At the vdW-DF-cx level, PdNaRbC2 in #156 shows a volume of 23 Å³/atom.
At the DFT-LDA level, ordered Mg0.75Zn0.25O in #47 (under uniaxial strain of -1% in the [010] direction) shows a volume of 9 Å³/atom.
At the r2SCAN meta-GGA level, Mg2RuZn in Imm2 shows a volume of 16 Å³/atom.
At the HSE06 hybrid DFT level, ZrYP2 in #166 shows a volume of 20 Å³/atom.
When Ta2O5 (Pmmm) is measured, the volume is 12.73 Å³/atom (diffraction). At the SevenNet-0+D3(BJ) (machine-learned potential) level, Ta2O5 in Pbam (remark: doubtful: it relaxed to a cell whose proportions differ from the given one's by over 8%) shows a volume of 17 Å³/atom.
At the HSE06 hybrid DFT level, PtMoNb6 in #200 shows a volume of 17 Å³/atom.
According to Stillinger-Weber (force field), ZnCd5SeS3Te2 in #8 (under biaxial strain of -2% in the (010) plane) has a volume of 27 Å³/atom.
At the HSE06 hybrid DFT level, SnZn2GeN4 in #82 shows a volume of 12 Å³/atom.
According to r2SCAN+rVV10, Sn2TeSe4S2 in #5 has a volume of 26 Å³/atom.
According to HSE06 hybrid DFT, Ga2In3P3As2 in #160 has a volume of 25 Å³/atom.
According to r2SCAN meta-GGA, CdZnSrGeSi in #5 has a volume of 21 Å³/atom.
As measured, unstrained ZrS (P4/nmm) has a volume of 19.88 Å³/atom (diffraction). According to r2SCAN meta-GGA, WC-type ZrS (under biaxial strain of -1% in the (10-10) plane) has a volume of 18 Å³/atom.
In the lab, unstrained MoSi2 (I4/mmm) shows a volume of 13.42 Å³/atom (diffraction). At the BEEF-vdW level, beta-MoSi2 (under biaxial strain of -2.4% in the (10-10) plane) shows a volume of 13 Å³/atom.
According to DFT-LDA, AlZn2CaSi in #119 has a volume of 17 Å³/atom.
At the rVV10 level, ZrTiSe2Te2 in P3m1 shows a volume of 27 Å³/atom.
According to r2SCAN meta-GGA, Sc5Al2N7 in R-3m (+1.5% biaxial strain in the (0001) plane) has a volume of 11 Å³/atom.
At the r2SCAN meta-GGA level, Ta4AlW5 in P4/mmm (-1% biaxial strain in the (001) plane) shows a volume of 16 Å³/atom.
In the lab, unstrained Ta2Se (P4/nmm) shows a volume of 18.67 Å³/atom (diffraction). According to HSE06+D3(BJ), Ta2Se in #129 (under biaxial strain of +3% in the (001) plane) has a volume of 18 Å³/atom.
At the BLYP level, Ga2Cd2AuAgTe6 in #1 shows a volume of 36 Å³/atom.
At the MS-B86bl level, CdBr2 in #225 shows a volume of 29 Å³/atom.
According to OFR2, ScNbV2P2 in I4mm has a volume of 14 Å³/atom.
At the PET-OMAD-S+D3(BJ) (machine-learned potential) level, Hg5SSe2Te2 in #160 shows a volume of 29 Å³/atom.
According to PET-OMAD-S (machine-learned potential), Mg2CaNP in #123 has a volume of 16 Å³/atom.
According to PET-OMat-S (machine-learned potential), HgPb4SSe4 in #160 (remark: doubtful: it relaxed to a cell whose proportions differ from the given one's by over 8%) has a volume of 37 Å³/atom.